| Crystal | Space group | System | Functional | Remark | V/N [Å³ per atom] | measured |
|---|---|---|---|---|---|---|
| HgSnS$_{2}$ | P3m1 | - | DFT-PBEsol | doubtful: it relaxed to a cell whose proportions differ from the given one's by over 8% | 26.4 | - |
| CdHgZn2Te2Se2 | P2 | - | DFT-r2SCAN | - | 28.7 | - |
| rutile TaO$_{2}$ | P4$_{2}$/mnm | - | DFT-HSE06 | - | 11.7 | TaO2 (I41/a): volume = 11.31 Å³/atom (diffraction) |
| Ag$_{4}$PdCa | F-43m | under biaxial strain of -0.5% in the (111) plane | DFT-r2SCAN | - | 19.1 | - |
| zinc-blende AlAs | F-43m | -1.5% strain applied along the [110] axis | LAK | - | 23.3 | unstrained AlAs (F-43m): volume = 22.67 Å³/atom (diffraction) |
| YCaSb | P4/nmm | - | DFT-r2SCAN | - | 30.1 | - |
| YLaRbKTe$_{4}$ | P2/m | - | PET-OMat-S (machine-learned potential) | - | 39.1 | - |
| Y2ScInN4 | Pmmm | at 10 GPa | DFT-r2SCAN | - | 12.8 | - |
| Zr$_{2}$HfSe$_{3}$S$_{3}$ | P1 | - | rVV10 | - | 24.6 | - |
| RuNb$_{3}$ | Fm-3m | pressure: 10 GPa | AM05 | - | 15.7 | - |
| BeMg$_{3}$P$_{2}$O | P4/mmm | - | AM05 | - | 17.0 | - |
| cubic perovskite MoPbO$_{3}$ | - | - | r2SCAN+rVV10 | - | 12.6 | - |
| In3GaN2SbP | Cm | - | DFT-r2SCAN | - | 20.8 | - |
| ordered Ba$_{0.25}$Sr$_{0.75}$Mg | Im-3m | - | HSEsol | - | 37.3 | - |
| Pt$_{3}$HfB | Pm-3m | - | MS2 | - | 14.9 | - |
| AuSrP | P6$_{3}$/mmc | - | DFT-PBEsol | - | 22.4 | - |
| WPtAg | P4/nmm | - | EAM (force field) | - | 16.4 | - |
| Al$_{3}$PBiSb | P3m1 | - | PET-OMAD-S (machine-learned potential) | - | 26.8 | - |
| WTa$_{2}$CN$_{2}$ | Pm | - | DFT-HSE06 | - | 11.2 | - |
| AlCuW | P4/nmm | - | DFT-HSE06 | - | 14.3 | - |
| ordered PtSe$_{1.5}$S$_{0.5}$ | P2/m | - | BEEF-vdW | doubtful: it relaxed to a cell whose proportions differ from the given one's by over 8% | 24.0 | - |
| cubic In$_{2}$O$_{3}$ | - | under biaxial strain of +1.5% in the (111) plane | DFT-PBEsol | - | 13.3 | unstrained In2O3 (Ia-3): volume = 12.94 Å³/atom (diffraction) |
| Tl$_{2}$MgSiSe$_{4}$ | I-42m | under biaxial strain of +1% in the (001) plane | DFT-r2SCAN | - | 27.5 | - |
| ordered Hf$_{0.5}$Zr$_{0.5}$Cu | P4mm | - | WC | - | 16.7 | - |